Computed values

* CoBeB [I4mm]: r2SCAN formation energy from the elements -0.1 eV per atom
* MgCd2WO6 [R3]: HSEsol formation energy from the elements -1.9 eV per atom
* CaAl₂O₄ [No. 2]: r2SCAN formation energy from the elements -3.3 eV per atom [experiment: CaAl2O4 (P21/c): formation enthalpy -2320 kJ/mol (298 K, thermochemical tables)]
* LuRh₂In₂ [No. 139]: r2SCAN formation energy from the elements -0.4 eV per atom
* Mn₃Ge₂Sb [No. 63]: r2SCAN formation energy from the elements -0.1 eV per atom
* AgCu₂PS₄ [No. 31]: r2SCAN formation energy from the elements -0.3 eV per atom
* Sr3Al2Sn2 [Immm]: r2SCAN formation energy from the elements -0.6 eV per atom
* UIrGe2 [Immm]: r2SCAN formation energy from the elements -0.6 eV per atom
* ZrZn2Al2 [Cmmm]: r2SCAN formation energy from the elements -0.4 eV per atom
* ordered Cs₁.₅Li₁.₅As [No. 189]: r2SCAN formation energy from the elements -0.5 eV per atom
* LiLuO₂ [No. 8]: r2SCAN formation energy from the elements -3.2 eV per atom
* EuCu₂ [No. 74]: r2SCAN formation energy from the elements -0.1 eV per atom